Calculated properties

At the vdW-DF2 level, rhombohedral Bi2Te3 shows a cell volume per atom of 40.4 Å^3/atom. Measurements on Bi2Te3 (R-3m) find a volume of 33.87 Å³/atom (diffraction).
At the PET-MAD (a learned potential that was trained on r²SCAN), at its own relaxed structure and not DFT's level, Rh2S3 (space group Pbcn) shows a cell volume per atom of 15.7 Å^3/atom. As measured, it has a volume of 15.54 Å³/atom (diffraction).
According to vdW-DF2, NaYbS2 (space group No. 166) has a cell volume per atom of 23.6 Å^3/atom. When it is measured, the volume is 21.68 Å³/atom (293 K, diffraction).
According to revPBE, Nd4InSbS9 (space group P43212) has a cell volume per atom of 25.3 Å^3/atom. As measured, Nd4InSbS9 (P43212) has a volume of 23.53 Å³/atom (293 K, diffraction).
According to OFR2, HoAu2 (space group I4/mmm) has a cell volume per atom of 20.0 Å^3/atom. When it is measured, the volume is 20.15 Å³/atom (diffraction).
According to r2SCAN meta-GGA, LaCuOTe (space group P4/nmm) has a cell volume per atom of 20.4 Å^3/atom.
At the vdW-DF2 level, AuI (space group No. 138) (remark: it relaxed far from the starting structure) shows a cell volume per atom of 40.2 Å^3/atom. Measurements on it find a volume of 32.48 Å³/atom (diffraction).
According to DFT (PBEsol), rock-salt AgBr (space group Fm-3m) has a cell volume per atom of 22.8 Å^3/atom. Measurements on it find a volume of 24.07 Å³/atom (diffraction).